Calculations on Rb2K2SeS [Pmn21] with DFT (PBEsol) yield a longitudinal speed of sound in a polycrystal of 3.235 km/s, a transverse speed of sound in a polycrystal of 1.773 km/s and an elastic Debye temperature of 183.0 K. Calculations on ZnCuAgSiTe$_{4}$ [I-4] with DFT (PBEsol) (remark: without LO-TO splitting) yield a highest zone-center phonon of 337 cm-1. With hybrid DFT (HSE06), we obtain for Mo$_{3}$Si$_{2}$ [P4/mbm] a computed band gap of 0.00 eV. With PET-MAD-S 1.6 (machine-learned potential), we obtain for B1 CdSe (+1.2% biaxial strain in the (110) plane) a volume of 23.2 Å³/atom. Measurements on unstrained CdSe (P63mc) find a volume of 28.05 Å³/atom (diffraction). With optB88-vdW, we obtain for ordered PbSn$_{0.5}$Ge$_{0.5}$P$_{2}$ [I-4] a lowest optical phonon at the zone centre (negative if imaginary) of 44.41 cm⁻¹. With hybrid DFT (HSE06), we obtain for Lu3GaN [Pm-3m] (on the lattice of Sc3GaN) a density of states within about 0.2 eV of the Fermi level of 0.250 states/eV per atom. With DFT (r2SCAN), we obtain for Ag2ZnI4 [I-4] (remark: without LO-TO splitting) a highest zone-center phonon of 174 cm-1. With DFT-LDA, we obtain for LiHg2GaTe4 [I-42m] (remark: doubtful: it includes the strain energy of another functional's geometry) a formation energy of -0.33 eV/atom. Calculations on Ga2Te5 [I4/m] (+0.75% uniaxial strain along [100]) with DFT (PBEsol) (remark: without LO-TO splitting) yield a highest zone-center phonon of 231 cm-1. With r2SCAN+D3(BJ)+SOC, we obtain for In2Al2PAs3 [R3m] a computed band gap of 1.11 eV. With PBEsol+SOC, we obtain for VSTe [R-3m] a density of states within about 0.2 eV of the Fermi level of 0.840 states/eV per atom, a largest spin moment on one atom of 1.069 μB and a largest orbital moment on one atom, in size of 0.003 μB. Calculations on CoB [Pnma] (-1.5% biaxial strain in the (010) plane) with DFT (r2SCAN) yield a lattice constant a of 5.037 Å, a lattice constant b of 3.086 Å, a lattice constant c of 3.823 Å, a density of 7.794 g/cm³, a mean distance to the nearest neighbour of 1.943 Å and a shortest distance from B to its first shell of neighbours of 1.850 Å. In experiments on CoB (Pnma), a = 5.25, b = 3.042, c = 3.956 Å (powder X-ray diffraction, on the paper's own axes). In experiments on unstrained CoB (Pnma), the density is 7.25 g/cm³ (single crystal, 291 K, specific gravity).